With BEEF-vdW, we obtain for Cu4MnS5 in I-4 (+2% biaxial strain in the (001) plane, other dimensions held) a theoretical E_gap of 0.00 eV.
With r²SCAN, we obtain for BiMgK in P4/nmm (remark: without LO-TO splitting) an ω_max(Γ) of 253 1/cm.
With r²SCAN, we obtain for Pb2Zn6Se4Te3S in Fmm2 a volume of 27.8 Å3/atom.
Calculations on AlCrGaInO6 in R3 (spins up-up-down) with HSE yield a magnetization M of 0.10 μB/atom.
With HSE, we obtain for Al5PBi2Sb2 in I-4m2 a theoretical smallest valence-to-conduction band gap at the same k-point of 0.945 eV.
Calculations on Ge5Si3C6 in Cm (-1% biaxial strain in the (001) plane) with r²SCAN yield a theoretical E_gap of 0.00 eV.
With r²SCAN, we obtain for Sc2MgSe4 in I-4 a bulk modulus of 25 GPa.
Calculations on AgC6F5 in Cmcm (+1.12% shear strain between [001] and [100]) with PBE0 yield a theoretical smallest valence-to-conduction band gap at the same k-point of 5.425 eV.
Calculations on WUB4 in Cmmm (+1% biaxial strain in the (001) plane) with GGA-PBEsol yield a longest center-to-vertex distance in the U coordination polyhedron of 3.140 Å and a (001) out-of-plane strain of -0.990 %.
With HSE, we obtain for Ir7Co in I4/mmm (remark: doubtful: it includes the strain energy of another functional's geometry) a ΔE_f of -0.07 eV atom⁻¹.
With HSE, we obtain for CoGaInScO6 in R3 a theoretical E_gap of 4.50 eV.
Calculations on beta-SnSe with M06-SX yield a theoretical smallest valence-to-conduction band gap at the same k-point of 0.924 eV. Experiment gives SnSe (orthorhombic (GeS-type, Pnma)) a smallest direct gap of 1.07 eV (single crystal, 20 K, photoreflectance).
With SevenNet-l3i5 (machine-learned potential), we obtain for Sn2Co3Ni6Pd in P-3m1 (remark: without LO-TO splitting) an ω_max(Γ) of 230 1/cm.
Calculations on PbSbNO2 in P4/mmm with CHGNet 0.3.0 (machine-learned potential) yield a volume of 13.8 Å3/atom.
With r²SCAN+rVV10, we obtain for GeC in P63/mmc (-1.2% uniaxial strain along [0001]) an elastic strain energy of 0.330 meV atom⁻¹ and a σ (uniaxial, tension positive) of -0.427 GPa.
With rVV10, we obtain for Mo2TaTe6 in C2/m an electronic DOS in a window of about ±0.2 eV centered on the Fermi energy of 0.382 states/eV per atom.
With v2-sregTM, we obtain for Cu2Pd4YSi in R-3m (-0.75% biaxial strain in the (0001) plane) an electronic DOS in a window of about ±0.2 eV centered on the Fermi energy of 0.466 states/eV per atom.
With G0W0+BSE, we obtain for H2Zn2O3 in P-3m1 a 589 nm refractive index with excitonic contributions included of 1.922.
Calculations on Nb2CrCN2 in I4/mmm with LDA yield a magnetization M of 0.29 μB/atom.
With MACE-MPA-0 (machine-learned potential), we obtain for KRuO3 in R-3 a lowest zone-center optical phonon frequency (negative if imaginary) of 102.3 1/cm.
With HISS, we obtain for ZrB12 in Fm-3m a volume of 7.6 Å3/atom. As measured, ZrB12 (Fm-3m) has a volume of 7.81 Å³/atom (140 K, diffraction).
With r²SCAN, we obtain for FeKO6Br in P312 (at 5 GPa) a magnetization M of 0.22 μB/atom.
With GAM, we obtain for Ba4Cu8SnBiAs6 in I-42m a ΔE_f of -0.18 eV atom⁻¹.
Calculations on Sn3ZnBa in I4mm with GGA-PBEsol yield a volume of 27.7 Å3/atom.
Calculations on Mn6CrHf5 in Immm with MACE-MPA-0 (machine-learned potential) yield a ΔE_f of -0.11 eV atom⁻¹.
Calculations on GaTeS in P21/c with revTPSS yield a theoretical E_gap of 0.00 eV.
Calculations on CSe2 in C2/c with HSE06+D3(BJ) yield a volume of 28.2 Å3/atom.
With r²SCAN, we obtain for CrTa11 in Cmmm (+0.8% biaxial strain in the (001) plane) a length of lattice vector a of 4.671 Å, a b-axis lattice constant of 13.98 Å, a c lattice constant of 6.496 Å, a D_calc of 15.98 g/cc, a mean NN distance of 2.794 Å and a shortest Cr–X distance (X in the first shell) of 2.747 Å.
With DD-RSH-CAM, we obtain for ordered Hf0.25Zr0.75O2 in I-42m (-0.75% biaxial strain in the (100) plane) a theoretical E_gap of 6.75 eV.
With r²SCAN, we obtain for AuAgK2Rb2P2 in Pm (-1.5% biaxial strain in the (010) plane) a theoretical E_gap of 1.27 eV.
With HSE06@PBE, we obtain for ordered GeS0.5Te0.5 in R3m (-0.75% biaxial strain in the (0001) plane) a theoretical smallest valence-to-conduction band gap at the same k-point of 0.537 eV.
With PET-OMat-S (machine-learned potential), we obtain for EuS2 in P21/c a volume of 22.5 Å3/atom.